Task: estimate the r²SCAN result for a (0001)-oriented intermetallic Sr3Pt2 surface (R-3, #148).
Answer: specific surface energy 0.64 J/m²

Q: What does HSE06 give for lutetium molybdate (P-421m, #113)?
A: The theoretical smallest valence-to-conduction band separation at the same k-point is 5.01 eV.

Task: estimate the r²SCAN+U result for Sr2FeTiO6 (P4/mmm).
Answer: average volume per atom 11.7 Å³/atom

Task: estimate the r²SCAN result for the cesium zinc sulfide Cs2Zn3S4 (Ibam, #72).
Answer: heat of formation -1.17 eV per atom

Task: estimate the HSE06 result for CsGaSe2 (C2/c).
Answer: theoretical smallest valence-to-conduction band separation at the same k-point 3.49 eV, bandgap calculated with spin–orbit coupling (SOC) 3.46 eV, mass per unit volume 4.16 g/cm³ and energy relative to competing phases -43 meV/atom

Task: estimate the HSE06 result for SrFeO4 (I41/amd).
Answer: theoretical smallest valence-to-conduction band separation at the same k-point 3.32 eV, mass per unit volume 3.73 g/cm³ and energy relative to competing phases 248 meV/atom

Q: What does r²SCAN+U give for the magnesium titanium molybdenum oxide Mg8TiMo15O32 (C2/m, #12)?
A: The mass per unit volume is 5.40 g/cm³ and the energy relative to competing phases is 12 meV/atom.

Q: What does r²SCAN give for LiCuAl (P-3m1)?
A: The bulk modulus B is 81 GPa.

Q: What does r²SCAN give for the (112) facet of cobalt platinum phosphide CoPtP (Pnma, #62) (without spin polarization)?
A: The specific surface energy is 1.51 J/m².

Task: estimate the r²SCAN+rVV10 result for Ta8W (P-31m).
Answer: weighted surface energy of the Wulff shape 3.03 J/m², percentage of total facet area from the dominant form in the equilibrium morphology 39 %, flatness of the equilibrium crystal shape 1, elongation of the Wulff shape 1.01, degree of sphericity of the equilibrium crystal habit 0.95 and energy of formation for a particle 5 nanometres in size 0.403 eV per atom

Task: estimate the PBEsol result for Ti13Si3B20 (P-6m2, #187).
Answer: heat of formation -1.04 eV per atom

Q: What does r²SCAN give for Mg13Hg4Al12 (I-43m)?
A: The theoretical E_gap is 0.00 eV.

Task: estimate the r²SCAN result for BaLaMgWO5N (P1, #1).
Answer: heat of formation -2.78 eV per atom

Task: estimate the r²SCAN result for intermetallic MnPt5 (Cmmm, #65).
Answer: mass per unit volume 18.89 g/cm³, energy relative to competing phases -4 meV/atom, cohesive energy 5.63 eV per atom and total density of states (TDOS) at E_F 0.77 per eV per atom

Task: estimate the r²SCAN result for a (010)-oriented BeGe20Si10N40 surface (Pm, #6).
Answer: specific surface energy 2.04 J/m²

Task: estimate the r²SCAN result for LiZr3C2O2 (R-3m, #166).
Answer: bulk modulus B 152 GPa

Q: What does HSE06 give for MgRh2Sn2 (P-3m1)?
A: The theoretical E_gap is 0.00 eV.

Task: estimate the r²SCAN result for HfZr2 (Cmcm).
Answer: magnetization M 0.00 μB per atom

Q: What does r²SCAN+U+rVV10 give for a (111)-oriented Ni(BF4)F surface (P4/n, #85)?
A: The specific surface energy is 0.67 J/m².

Q: What does HSE06, as a correction to r²SCAN+rVV10 give for a (001)-oriented scandium orthovanadate surface (C2/m, #12) (remark: from the mean of two faces 0.6 eV apart)?
A: The E_vac − E_VBM (HSE06) is 8.77 eV and the E_vac − E_C (HSE06) is 4.37 eV.

Q: What does r²SCAN give for the (110) surface of TiCr2 (I4/mmm)?
A: The work function Φ is 4.53 eV.

Task: estimate the HSE06 result for RbMg2AsI2 (P-4m2, #115).
Answer: theoretical smallest valence-to-conduction band separation at the same k-point 2.71 eV

In the lab, GaS (P63/mmc) shows a volume of 21.57 Å³/atom (diffraction).
Task: estimate the r²SCAN result for β-gallium monosulfide (P63/mmc, #194).
Answer: average volume per atom 22.7 Å³/atom

Q: What does r²SCAN give for Li2VF6 (P2/m)?
A: The mass per unit volume is 3.01 g/cm³, the energy relative to competing phases is 37 meV/atom and the cohesive energy is 4.63 eV per atom.

Q: What does r²SCAN give for the zirconium titanium silicide Zr3Ti2Si3 (Fmm2, #42)?
A: The mass per unit volume is 5.28 g/cm³, the energy relative to competing phases is 97 meV/atom, the cohesive energy is 5.85 eV per atom and the total density of states (TDOS) at E_F is 0.89 per eV per atom.

Q: What does RPBE give for the (001) surface of VSiAs (P4/nmm) (slab: large)?
A: The E_ad of H using RPBE is 0.13 eV, the E_ad of S using RPBE is 0.24 eV and the RPBE adsorption energy of H relative to that of S is -0.11 eV.

Task: estimate the HSE06 result for the copper vanadium molybdenum sulfide CuVMo3S8 (R3m, #160).
Answer: theoretical E_gap 0.25 eV

Q: What does r²SCAN give for MgZnSiO4 (Imma)?
A: The bulk modulus B is 181 GPa.

Q: What does HSE06 give for Ag2CdSiSeS3 (Cm, #8)?
A: The average volume per atom is 23.3 Å³/atom.

Task: estimate the r²SCAN result for chromic arsenate (Cmcm, #63).
Answer: magnetization M 0.00 μB per atom

Task: estimate the the study of doping limits (r²SCAN+rVV10, against HSE06's band edges) result for Sc(SH)S (R3m, #160).
Answer: p-type pinning level E_pin − E_VBM 0.56 eV, E_CBM − E_pin for n-type doping 1.30 eV and doping limit (lesser of n-type and p-type) 0.56 eV

Q: What does r²SCAN+U give for ferrous molybdate (P2/c, #13)?
A: The maximum local magnetic moment is 3.40 μB, the magnetisation μ_0M is 0.00 T and the lowest energy among non-FM spin configurations, referenced to FM is -9.2 meV per magnetic atom.